Computed values

Crystal & Symmetry & System & measured & Functional & Remark & Result \\
\hline
Nb2 Pt1 Ta3 & #65 & - & - & SG4 & doubtful: it includes the strain energy of another functional's geometry & E_form -0.26 eV atom⁻¹ \\
Co1 Fe5 Ni3 Pt1 & #99 & (001) biaxial strain, ε = -0.8% & - & MACE-MPA-0 (machine-learned potential) & - & average volume per atom 12.0 Å³/atom \\
Ga3 Hf2 & #2 & - & Ga3 Hf2 (Fdd2): volume = 17.53 Å³/atom (diffraction) & PET-MAD-S 1.6 (machine-learned potential) & - & average volume per atom 17.9 Å³/atom \\
S1 Sb2 Te2 & #10 & uniaxially strained by +1% along [010] & - & rev-vdW-DF2 & - & average volume per atom 30.1 Å³/atom \\
Ba2 Ga1 Nb1 O6 & #123 & uniaxially strained by -1.6% along [100] & - & DFT-PBEsol & - & computed Eg (direct) 1.164 eV \\
Al1 Hf7 N2 & #225 & - & - & PET-MAD-S 1.6 (machine-learned potential) & - & polycrystalline longitudinal sound velocity 4.456 km s⁻¹; transverse wave speed cT in a polycrystalline solid 2.548 km s⁻¹; ΘD (elastic) 324.4 K \\
Bi4Ti3O12 & I4/mmm & at 5 GPa & - & DFT-HSE06 & - & 589 nm extinction coefficient 0.000 \\
Rb2Sc2Bi2S & I4/mmm & - & - & DFT-HSE06 & - & computed bandgap 0.00 eV \\
Pd12 Re1 & #204 & - & - & DFT-PBEsol & - & lowest zone-centre optic mode frequency (negative when imaginary) 80.52 cm⁻¹ \\
Au3 Gd1 Li2 & #123 & - & - & DFT-PBEsol & - & total magnetic moment per atom 1.19 μB per atom \\
Ta2SnSe4 & Imm2 & +3.6% biaxial strain in the (100) plane & - & DFT-r2SCAN & - & unit-cell parameter a 3.422 angstrom; b lattice parameter 16.58 angstrom; c 6.287 angstrom; mass density 7.415 g cm⁻³; mean nearest-neighbour (NN) spacing 2.643 angstrom; smallest first-neighbour distance of tin 2.899 angstrom \\
F2 O2 Pd1 & #2 & pressurized to 0.5 GPa & - & r2SCAN+D3(BJ) & - & average volume per atom 12.2 Å³/atom \\
Cd3 Hg1 S8 Zn4 & #160 & - & - & DFT-r2SCAN & - & directional harmonic mean hole mass ⟨1/mh*⟩⁻¹ 0.530 m₀ \\
AlB2-type MgB2 & P6/mmm & - & - & vdW-DF3-opt2 & without LO-TO splitting & ω_max(Γ) 684 cm⁻¹ \\
zircon-type scandium vanadate & - & (110) biaxial strain, ε = -3% & unstrained ScVO4 (I41/amd): volume = 11.79 Å³/atom (296 K, diffraction) & MACE-MPA-0 (machine-learned potential) & - & average volume per atom 11.9 Å³/atom \\
Co3 Mn3 Ni2 & #71 & (100) biaxial strain, ε = +1% & - & HSE12s & - & mean density of states in a window of roughly ±0.2 eV centred on EF 0.557 states/eV per atom; spin polarization near the Fermi level -65.41 %; largest single-site spin moment (m_max) 3.827 Bohr magnetons \\
Ag1 In2 Zn1 & #166 & - & - & AM05 & - & mean density of states in a window of roughly ±0.2 eV centred on EF 0.318 states/eV per atom \\
Al4 Fe1 Ni1 Ru2 & #99 & - & - & DFT-HSE06 & doubtful: the k-mesh, or the interpolation on it, may be too coarse & mean density of states in a window of roughly ±0.2 eV centred on EF 0.211 states/eV per atom; spin polarization near the Fermi level 6.26 % \\
InPTe & C2/m & - & - & r2SCAN+D3(BJ) & - & mass density 5.269 g cm⁻³; mean nearest-neighbour (NN) spacing 2.582 angstrom; unit-cell parameter a 13.19 angstrom; b lattice parameter 3.973 angstrom; c 7.715 angstrom; ∠(a, c) of the conventional cell 121.5 ° \\
Cs2 Li2 O4 Rh1 & #71 & - & - & DFT-r2SCAN & - & computed bandgap 0.32 eV \\
La1 Mg3 Zr2 & #123 & - & - & revTPSS & - & computed bandgap 0.00 eV \\
Bi1 Ti2 & #139 & pressurized to 2 GPa & - & DFT-r2SCAN & - & ΔV/V0 -2.326 % \\
Ca4 Ga3 Ge1 & #25 & - & - & DFT-r2SCAN & - & mass density 3.535 g cm⁻³; mean nearest-neighbour (NN) spacing 2.871 angstrom; unit-cell parameter a 4.215 angstrom; b lattice parameter 4.443 angstrom; c 11.09 angstrom; ⟨d⟩ from the Ca site to its 7 NNs 3.190 angstrom \\
Ti2Nb3Ru5 & P4/mmm & +3% shear strain between [001] and [110] & - & DFT-HSE06 & - & mean density of states in a window of roughly ±0.2 eV centred on EF 0.671 states/eV per atom; E_strained − E_unstrained 3.466 meV/atom; tangential stress 2.445 GPa \\